Computed values

Q: What does HLE17 give for CrSe2 in P-3m1?
A: The magnetic moment per atom is 0.76 μB/atom.

Q: What does AM05 give for SrCo3Ga2 in P6/mmm, No. 191 (keeping the SrIr3Ga2 lattice)?
A: The magnetic moment per atom is 0.42 μB/atom.

Task: estimate the SCAN result for Heusler Co2FeSi.
Answer: magnetic moment per atom 1.50 μB/atom
In the lab, it shows a saturation moment per atom of 1.488 μB (full Heusler L21).

Q: What does PBEsol+U give for EuOH in R-3m, No. 166 ((0001) in-plane biaxial strain of -4.5%)?
A: The magnetic moment per atom is 2.00 μB/atom.

Q: What does r²SCAN give for VPd2Al in Fm-3m, No. 225 (keeping the VNi2Al lattice)?
A: The magnetic moment per atom is 0.54 μB/atom.

Task: estimate the r²SCAN result for MnNiPtAl in F-43m, No. 216.
Answer: magnetic moment per atom 1.18 μB/atom

Q: What does rVV10 give for MoVS2Se2 in P3m1, No. 156?
A: The magnetic moment per atom is 0.15 μB/atom.

Task: estimate the DFT-LDA result for AlB2-type MnB2 in P6/mmm, No. 191 (uniaxial strain ∥ [1-100]: +1.5%).
Answer: magnetic moment per atom 0.00 μB/atom
Experiment gives unstrained MnB2 (AlB2 type, P6/mmm) a saturation moment per atom of 0.0833 μB (bulk magnetic measurements).

Task: estimate the HLE17 result for wurtzite-stannite MnCu2SiS4.
Answer: magnetic moment per atom 0.62 μB/atom

Task: estimate the LDA+SOC result for Heusler Co2MnGa in Fm-3m (+0.8% uniaxial strain along [110]).
Answer: magnetic moment per atom 1.01 μB/atom
In the lab, unstrained Co2MnGa (Fm-3m) shows a saturation moment per atom of 1.02 μB.

Task: estimate the r²SCAN result for hexagonal InFeO3 in P63/mmc, No. 194 (pressure: 9 GPa) (remark: not the ground state).
Answer: magnetic moment per atom 1.00 μB/atom

Q: What does PBEsol+SOC give for Gd3ScO in Pm-3m (+2.4% biaxial strain in the (001) plane) (remark: not the ground state)?
A: The magnetic moment per atom is 4.30 μB/atom.

Q: What does r²SCAN give for RhPdAg4 in Pmmm, No. 47?
A: The magnetic moment per atom is 0.13 μB/atom.

Task: estimate the r²SCAN result for Cd2Mn5Te7 in R3m (on the lattice of Cd2Zn5Te7).
Answer: magnetic moment per atom 1.79 μB/atom

Q: What does LDA+SOC give for PtNi in R-3m, No. 166 (+1% biaxial (11-20) strain at constant perpendicular cell length)?
A: The magnetic moment per atom is 0.45 μB/atom.
When unstrained PtNi (disordered, Fm-3m) is measured, the saturation moment per atom is 0.25 μB (disordered, vibrating sample magnetometer).

Q: What does r²SCAN give for Mn2AlB2 MAB phase in Cmmm?
A: The magnetic moment per atom is 0.19 μB/atom.

Q: What does r²SCAN give for LiPr2S3H in Immm?
A: The magnetic moment per atom is 0.57 μB/atom.

Task: estimate the r²SCAN+rVV10 result for awaruite (Ni3Fe) (uniaxial strain ∥ [110]: -2%).
Answer: magnetic moment per atom 1.32 μB/atom
Experimentally, unstrained Fe0.25Ni0.75 (Pm-3m) has a saturation moment per atom of 1.22 μB (single crystal, 300 K, atomically ordered, volume magnetization).

Q: What does HSE12s give for SrFe2Sb2 in P-3m1 (remark: doubtful: it relaxed to a cell whose proportions differ from the given one's by over 8%)?
A: The magnetic moment per atom is 1.51 μB/atom.

Q: What does HSE give for FeNbO4 in Pnc2, No. 30 (keeping the ScNbO4 lattice)?
A: The magnetic moment per atom is 0.83 μB/atom.

Task: estimate the GGA-PBEsol result for TaNiP in P63/mmc (on the lattice of HfNiP).
Answer: magnetic moment per atom 0.00 μB/atom

Task: estimate the r²SCAN+SOC result for CrIr3 in Pm-3m (+3% uniaxial strain along [111]).
Answer: magnetic moment per atom 0.36 μB/atom

Task: estimate the DFT-LDA result for MgMnNi2C in P4/mmm, No. 123 (remark: not the ground state).
Answer: magnetic moment per atom 0.23 μB/atom

Task: estimate the BLYP result for Fe3Ge in Pm-3m (+0.8% biaxial strain in the (001) plane).
Answer: magnetic moment per atom 1.62 μB/atom
Experiment gives unstrained Fe3Ge (cubic L1_2 (ε1), Pm-3m) a saturation moment per atom of 1.65 μB (0 K).

Q: What does GGA-PBEsol give for CrNi2 in P63/mmc, No. 194 (remark: doubtful)?
A: The magnetic moment per atom is 0.07 μB/atom.

Task: estimate the r²SCAN result for Co3MgC in Pm-3m, No. 221 (keeping the Co3ZnC lattice) (remark: doubtful: the run may have ended in a false, metastable or unconverged electronic or spin state).
Answer: magnetic moment per atom 0.75 μB/atom

Task: estimate the optB86b-vdW result for RuCo2Ag in P3m1, No. 156 (pressure: 3 GPa).
Answer: magnetic moment per atom 0.72 μB/atom

Q: What does GGA-PBEsol give for CoPtMn in Imm2 (remark: doubtful)?
A: The magnetic moment per atom is 0.29 μB/atom.

Task: estimate the optB88-vdW result for Fe7Al2 in P-3m1, No. 164 ((0001) in-plane biaxial strain of +2.4%).
Answer: magnetic moment per atom 1.71 μB/atom

Task: estimate the HSE result for Bi2CrAlO6 in R3.
Answer: magnetic moment per atom 0.30 μB/atom

Task: estimate the r²SCAN-L result for Fe2NiGa inverse Heusler alloy (keeping the Fe2NiSi lattice).
Answer: magnetic moment per atom 1.22 μB/atom
In the lab, unstrained Fe2NiGa (inverse Heusler, Hg2CuTi type, F-43m) shows a saturation moment per atom of 1.222 μB (SQUID magnetometry).

Task: estimate the GGA-PBEsol result for FeMn2Pt in P4/mmm, No. 123 (remark: doubtful).
Answer: magnetic moment per atom 0.28 μB/atom